Computed values

In the lab, BrF3 (Cmc21) shows a = 5.315, b = 7.305, c = 6.624 Å (diffraction, on the paper's own axes).
Task: estimate the rVV10 result for BrF3 (Cmc21).
Answer: cell length a 5.365 Å, b-axis length 7.680 Å, lattice parameter c 6.129 Å, mass density 3.601 g/cm^3 and average nearest-neighbor distance ⟨dNN⟩ 1.893 Å

Task: estimate the r2SCAN result for KBrCl₂ (P6₃/mmc, #194) (at the lattice parameters of RbBrCl₂) (remark: without LO-TO splitting).
Answer: highest-frequency Γ mode without LO–TO splitting 289 1/cm

Task: estimate the PBE0 result for LiAgIn₂Te₄ (I4̄, #82) (at the lattice parameters of LiAgGa₂Te₄).
Answer: calculated lowest direct band-gap energy E_dir 2.523 eV

Task: estimate the CHGNet 0.3.0 (machine-learned potential) result for TaRuO4 (Cmmm) (remark: without LO-TO splitting).
Answer: highest-frequency Γ mode without LO–TO splitting 619 1/cm

Q: What does WC give for Nb₃Te (Pm3̄n, #223)?
A: The density of states within about 0.4 eV of the Fermi energy is 0.530 states/eV per atom.

Task: estimate the TPSSh result for ferroelectric LiNbO3 (R3c) (remark: doubtful: it includes the strain energy of another functional's geometry).
Answer: relative energy E_rel (reference: P4mm structure) -70.99 meV atom⁻¹

Q: What does HSE12 give for V₆RhNi (Pm3̄, #200)?
A: The density of states within about 0.2 eV of the Fermi energy is 0.628 states/eV per atom.

Task: estimate the TPSS result for ordered HfS₁.₅Se₀.₅ (Pm, #6) (remark: doubtful: it includes the strain energy of another functional's geometry).
Answer: E_f -1.55 eV per atom